DFT results

Task: estimate the PET-OMat-S (machine-learned potential) result for Hf2Ir2Co2InSi (P-4m2).
Answer: bulk elastic modulus 166 GPa

Task: estimate the HSE06 result for HgCd3SeS3 (Ima2, orthorhombic).
Answer: atomic volume 26.5 Å^3/atom

Q: What does HSE06 give for GaIn2AlP3Sb (Pm, monoclinic) (-0.8% biaxial strain in the (001) plane)?
A: The atomic volume is 24.8 Å^3/atom.

Task: estimate the PBEsol result for simple cubic Sn.
Answer: DOS near EF (about ±0.2 eV) 0.566 states/eV per atom and average vF 13.45 10⁵ m/s

Q: What does optB86b-vdW give for SnTaS2Se2 (P-3m1, trigonal) (remark: doubtful: it includes the strain energy of another functional's geometry)?
A: The heat of formation is -0.65 eV per atom.

Q: What does PBEsol give for V2CoBaAgNaO8 (P3m1, trigonal)?
A: The atomic volume is 13.1 Å^3/atom.

Task: estimate the TASK result for chalcopyrite MgGeAs2 (+1.2% biaxial strain in the (100) plane).
Answer: orientationally averaged effective hole mass (harmonic average) 0.266 m_e

Q: What does GW (G0W0@PBEsol) give for face-centered cubic Sb?
A: The DOS near EF (about ±0.2 eV) is 0.680 states/eV per atom and the average vF is 14.33 10⁵ m/s.

Task: estimate the PBEsol result for antiperovskite Sr3GeO (Pnma, orthorhombic) (+1.5% biaxial strain in the (001) plane).
Answer: CBM effective mass 0.14 m_e

As measured, SiS2 (Ibam) has a = 5.564 Å (structure determination, on the paper's own axes). As measured, unstrained SiS2 (Ibam) has a density of 2020 kg/m³ (298 K).
Q: What does HSE06+D3 give for orthorhombic SiS2 (-3% biaxial strain in the (010) plane)?
A: The unit-cell parameter a is 5.396 Å, the b-axis length is 10.39 Å, the cell length c is 5.368 Å, the theoretical density is 2.034 g/cc, the mean distance to the closest neighbouring atom is 2.115 Å and the minimum first-shell coordination distance d_min of Si is 2.115 Å.

Task: estimate the PBEsol+DMFT result for Cu3AlTi (R3m, rhombohedral) (R3m order with 57% unlike pairs).
Answer: max. long-lived d moment (PM state) 0.375 Bohr magnetons, highest instantaneous on-site magnetic moment of the d electrons 1.707 Bohr magnetons and mass enhancement m*/m 1.273

Q: What does PET-OMat-S (machine-learned potential) give for ZnCoZr2 (P4/mmm, tetragonal) (remark: not the ground state; without LO-TO splitting)?
A: The highest optical phonon frequency at Γ is 198 cm-1.